Computed values

According to r²SCAN+U, Ba₄O₁₂Pu₃Sc (C2/m) has a field gradient Vzz (Sc) of 2.75 ×10²¹ V/m², a field gradient's asymmetry (Sc) of 0.02, a quadrupole coupling size (Sc) of 14.6 MHz and a highest NQR line (Sc) of 3.14 MHz.
At the r2SCAN level, La₇Zn₃ (C2/m) shows a permittivity at 633 nm (ε1) of -13 and a permittivity at 633 nm (ε2) of 26.
According to HSE06, Ba2AtBrF2 (P4mm) has a computed band gap of 5.05 eV.
At the r²SCAN+rVV10 level, C₁₀H₁₄O (Cmc2₁) shows a computed least direct gap of 3.84 eV.
According to r2SCAN, P₄Ta₅ (I4/m) has an interband ε2 (3 eV) of 13 and an interband ε2 (5 eV) of 11.
At the r2SCAN level, CoSiSm (P4/nmm) shows an absorption of a small sphere in water (400 to 700 nm) of 17 μm²/μm³ and an absorption of a small sphere in water (700 to 1350 nm) of 6.4 μm²/μm³.
According to r2SCAN, Mo₃PtV₄ (P4/mmm) (remark: metallic, and in good metals electrons carry most of the heat) has a bulk over shear modulus of 2.60, a longitudinal sound speed of 6.07 km/s, a transverse sound speed of 3.06 km/s, a mean sound speed of 3.43 km/s, a Debye temperature of 422 K and a minimum lattice thermal conductivity of 1.2 W/(m K).
At the r2SCAN level, BMg₈Pt₄ (Fd3̄m) shows a plasma frequency of 3.13 eV, a rms Fermi velocity of 5.57 ×10⁵ m/s and a resistivity times mean free path of 29.2 ×10⁻¹⁶ Ω m².
According to r²SCAN shifted to the HSE06 gap+SOC, CdCl₈Pb₂Sr (P2/m) has a refractive index at long wavelengths of 1.92, an electronic permittivity of 3.67, a refractive index at 589 nm of 1.98, a birefringence at long wavelengths of 0.041, a birefringence at 589 nm of 0.044 and a Abbe number of 20.
At the r²SCAN+rVV10 level, AsP₂Sr₃ (P6̄2m) shows a formation energy of -1.26 eV per atom.
According to HSE06, CaMnO₃ (calcium manganate) (I4/mcm) has a computed band gap of 2.09 eV. Experimentally, CaMnO3 (Pnma) has a band gap of 1.55 eV (onset of optical conductivity).
At the r2SCAN level, Ru₂UZn₂₀ (Fd3̄m) shows a states at the Fermi level per eV per atom of its element (U 6d) of 0.56, a states at the Fermi level per eV per atom of its element (U 5f) of 1.67, a states at the Fermi level per eV per atom of its element (Ru 4d) of 0.42 and a states at the Fermi level per eV per atom of its element (Zn 3d) of 0.006.